Simulation summary

- PbTi₂NbO₆ [R32]: PBE calculated energy gap 0.00 eV
- alpha-plumbous oxide [P4/nmm]: GLLB-SC calculated energy gap 2.59 eV [observed: band gap = 1.9 eV (tetragonal alpha-PbO, optical measurement)]
- gamma-phosphorus(V) nitride, (001)-plane biaxial strain: -2.4%: HSE06@PBE calculated energy gap 4.10 eV [observed: P3N5 (amorphous): optical gap = 5.1 eV (film, approximate value)]
- SnSi₆C₇ [R3m], -2.4% uniaxial deformation along [0001]: PBE calculated energy gap 0.51 eV
- SnAl₂SiO₆ [R3]: vdW-DF-cx calculated energy gap 2.09 eV
- Sn₂PbSeTe₂ [P3m1]: PBEsol0 calculated energy gap 0.75 eV
- L12 TaCo₃, (110)-plane biaxial strain: -0.75%: BLYP calculated energy gap 0.00 eV
- Rb2Pd3Se4 [Fddd]: rev-vdW-DF2 calculated energy gap 0.78 eV
- GeZnSSe [P6̄m2]: HSE03 (remark: doubtful: the step to a band edge, which was taken from another method's bands, may not hold here) calculated energy gap 0.47 eV
- ordered MoS₀.₅Se₁.₅ [P3m1], (0001)-plane biaxial strain: -0.75%: MS2 calculated energy gap 0.78 eV
- WRuO₄ [Cmmm], (010) biaxial strain, ε∥ = +2%, ε⊥ = 0: rev-vdW-DF2 calculated energy gap 0.00 eV
- WTiSi₄ [Cmme]: PBEsol calculated energy gap 0.00 eV
- Pb3F5I [Cmc21], at 4.5 GPa: LDA calculated energy gap 3.11 eV
- ordered NiSi₀.₂₅Ge₀.₇₅ [Pm], (100) biaxial strain, ε∥ = +3%, ε⊥ = 0: PBEsol calculated energy gap 0.00 eV
- YPd4B [P6/mmm]: optB88-vdW calculated energy gap 0.00 eV
- PbZrO₃ (lead(II) zirconate) [Amm2], (100)-plane biaxial strain: +3%: PBE calculated energy gap 2.72 eV
- SrLaNiO₄ [Cmcm]: PBE calculated energy gap 0.00 eV
- TeO3 [R-3c], at 10 GPa: GW (G0W0@PBE) calculated energy gap 3.00 eV [observed: TeO3 (VF3-type rhombohedral (phase I, beta-TeO3), R-3c) at ambient pressure: band gap = 3.25 eV (powder)]
- ordered Mg₀.₅Hg₀.₅Se [R3m]: PBE0@PBE calculated energy gap 1.71 eV
- CoAuGa₂Al₂ [R3̄m]: PW91 calculated energy gap 0.00 eV
- ordered Ta₀.₅Nb₀.₅Te₂ [P6̄m2], (0001) biaxial strain, ε∥ = +2%, ε⊥ = 0: rev-vdW-DF2 calculated energy gap 0.00 eV
- Ge2SeTe [Pmn21], +3.38% shear strain between [001] and [010]: GW (G0W0@PBEsol) calculated energy gap 0.60 eV
- Zr₃SiO₈ [P2/m]: PBEsol calculated energy gap 2.60 eV
- NaYSe₂ [R3̄m]: r2SCAN calculated energy gap 2.31 eV
- CdTeMoO₆ [P4̄2₁m], (001)-plane biaxial strain: -1.2%: HSE06@PBE (remark: doubtful: the k-points may have missed a band edge, or a crossing of bands) calculated energy gap 4.57 eV [observed: unstrained CdTeMoO6 (tetragonal, P-421m): band gap = 3.59 eV]
- 6H-SiC [P63mc], started as P63mc: LAK calculated energy gap 2.83 eV [observed: band gap = 3.0 eV (6H, indirect)]
- CoAgAl [F-43m]: LDA (remark: not the ground state) calculated energy gap 0.00 eV
- GeSi₃C₃Sn [Cm], +3% strain along [100], no Poisson relaxation: B3LYP calculated energy gap 1.34 eV
- MoReSe₄, atomically thin sheet, uniaxially strained in-plane by +1.6%, normal to a shortest lattice vector: LDA calculated energy gap 0.00 eV
- RhCuAl [P3m1], under 9 GPa pressure: WC calculated energy gap 0.00 eV
- TlAsF6 [R-3], on the lattice of KAsF6: HSE06@PBE calculated energy gap 5.80 eV
- Ni₂BiSb [P6̄m2], in the Pd₂BiSb lattice: PBE calculated energy gap 0.00 eV